DFT results

According to PET-OMat-S (machine-learned potential), Sn₂Te₂SeS (space group Pm) (remark: without LO-TO splitting) has a highest Γ-point phonon frequency of 259 1/cm. According to r²SCAN, CaB₂S₄ (space group Cccm) has an atomic volume of 18.0 Å³ per atom. At the GGA-PBEsol level, AgAlSe₂O₈ (space group C2/m) shows an E_f of -1.08 eV per atom. According to HSE, Zn₂SnSiAs₄ (space group I4̄2m) (at 1 GPa) has a volumetric change of -1.402 %. According to WC, La₂GaAl₂Ge (space group P6̄m2) (+0.5% biaxial strain in the (0001) plane) has an atomic volume of 23.6 Å³ per atom. At the GGA-PBEsol level, Ir₂InPb (space group P4/mmm) shows an E_f of 0.28 eV per atom. According to PET-OMAD-S (machine-learned potential), AgCd₂TlSe₄ (space group I4̄2m) has a wavenumber of the lowest-lying optical phonon at the Brillouin zone centre (negative if imaginary) of 39.31 1/cm, a directionally averaged lattice thermal conductivity κL at 300 K of 3.640 W/m·K, a phonon thermal conductivity perpendicular to the c-axis at 300 K of 3.601 W/m·K, a lattice thermal conductivity parallel to c (300 K) of 3.719 W/m·K and a κl,avg (300 K, no isotope scattering) of 3.669 W/m·K. At the GGA-PBEsol level, C15 ZrNi₂ shows an atomic volume of 13.5 Å³ per atom. As measured, it has a volume of 13.78 Å³/atom (diffraction). At the HSE level, VCr₃W₂ (space group Amm2) shows an atomic volume of 13.0 Å³ per atom. At the GGA-PBEsol level, CaRuNiSi2 (space group I-4m2) shows an E_f of -0.73 eV per atom. According to r²SCAN, TaNb₂P₃ (space group Imm2) has an a-axis length of 3.332 Å, a length of lattice vector b of 3.332 Å, a cell length c of 34.36 Å, a D_calc of 8.003 g/cc and a mean NN distance of 2.536 Å. According to GGA-PBEsol, Ru₂NiCu (space group R3̄m) has an E_f of 0.23 eV per atom. At the G0W0+BSE level, YSeO3F (space group P21/m) shows an Eb^exc of the direct-exciton ground state of 1.579 eV, an E_opt (first bright exciton) of 5.160 eV and a n_BSE(589 nm) of 1.756. At the r²SCAN level, Zn₂SnO₄ (space group Cmmm) shows an atomic volume of 11.8 Å³ per atom. According to PET-OMAD-S (machine-learned potential), Ca₄H₅F₃ (space group P4̄3m) has a transverse sound velocity vt of the polycrystalline aggregate of 3.707 km s⁻¹ and a Debye temperature from elastic constants of 523.0 K. At the DFT-LDA level, rocksalt ZnO (+1.5% uniaxial strain along [001], other dimensions held) shows a calculated smallest direct gap of 2.090 eV. Measurements on unstrained ZnO (hexagonal, P63mc) find a band gap of 3.3 eV. According to HSE, chalcopyrite MgSnAs₂ has a Γ-point frequency of the computational cell's topmost phonon branch of 288.0 1/cm. At the GGA-PBEsol level, Li₂Ga₂SeTe₃ (space group C2) shows a static dielectric constant of 9.9. At the MACE-MPA-0 (machine-learned potential) level, Ga₅AlAs₂Sb₄ (space group P3m1) shows an atomic volume of 27.8 Å³ per atom. At the mBEEF level, Cs2Rb2OIBr (space group I4mm) shows an electron band mass of 0.43 m_e. According to GGA-PBEsol, Sc₂HfSnC (space group P4/mmm) has a D_calc of 7.430 g/cc, a mean NN distance of 2.418 Å, an a-axis length of 4.472 Å, a cell length c of 4.461 Å and a ⟨dNN⟩ (Sn site, 12-fold coordination) of 3.159 Å. At the GGA-PBEsol level, CaB2C2 (space group Pnnm) shows a calculated energy gap of 0.00 eV. At the GGA-PBEsol level, CuAg₂SnTe₄ (space group I4̄2m) shows an E_f of -0.06 eV per atom. According to optB88-vdW, HfNbC (space group Fmmm) has an atomic volume of 13.9 Å³ per atom.